| Formula | Space group | Case | measured | Theory | Remark | Result |
|---|---|---|---|---|---|---|
| Ga7AlP3As5 | Cm | - | - | PBE | - | shortest bond length from As to its first coordination sphere 2.457 Å; maximum first-shell As–neighbour separation r_max 2.489 Å |
| In2SbBr | P-6m2 | at 1 GPa | - | PBE+D4 | - | DOS within ~0.2 eV of EF 0.332 states/eV per atom |
| K3Ta2NbO9 | P4/mmm, tetragonal | - | - | PBE | doubtful: it includes the strain energy of another functional's geometry | ΔHf -2.6 eV atom⁻¹ |
| MgZnNI | R3m | at 16 GPa | - | PBE+D3 | - | volume 15 Å^3/atom |
| Ga5AlN6 | R3, rhombohedral | - | - | MACE-MPA-0 (machine-learned potential) | - | volume 12 Å^3/atom |
| In3GaS4 | - | ultrathin sheet | - | PBE | doubtful | ionization potential (IP) 6.4 eV |
| RuCo | R-3m | - | - | PBEsol | not the ground state | volume 12 Å^3/atom |
| MnPtCo2 | P4mm | - | - | PBE | - | ΔHf 0.0 eV atom⁻¹ |
| Cr2Te3 | R-3, rhombohedral | - | Cr2Te3 (P-31c): volume 24.27 Å³/atom (diffraction) | LDA | - | volume 22 Å^3/atom |
| NbMoS3Se | P3m1 | at 1.5 GPa | - | PBE+D3(BJ) | - | DOS within ~0.2 eV of EF 0.446 states/eV per atom |
| SnSi4C5 | P3m1, trigonal | -2.4% biaxial strain in the (0001) plane | - | PET-OMat-S (machine-learned potential) | - | lowest zone-centre optic mode frequency (negative when imaginary) 72.38 cm⁻¹ |
| InS | F-43m, cubic | - | - | PBEsol | - | DOS within ~0.2 eV of EF 0.575 states/eV per atom; average Fermi velocity 4.705 10⁵ m/s; ΔE relative to Pnnm 313.0 meV atom⁻¹ |
| SrZrO3 | P63/mmc, hexagonal | - | SrZrO3 (Pnma): volume 13.79 Å³/atom (diffraction) | rigid-ion Morse (force field) | - | volume 15 Å^3/atom |
| alpha-quartz SiO2 | P3121 | - | band gap 9.0 eV (quartz, approximate) | HSE06@PBE | - | calculated band gap 7.8 eV |
| Ta3CN2 | Amm2 | - | - | PBEsol | - | maximum first-shell C–neighbour separation r_max 2.175 Å |
| KYTi2O6 | Amm2, orthorhombic | - | - | r²SCAN | doubtful | conduction-band effective mass 1.12 m_e |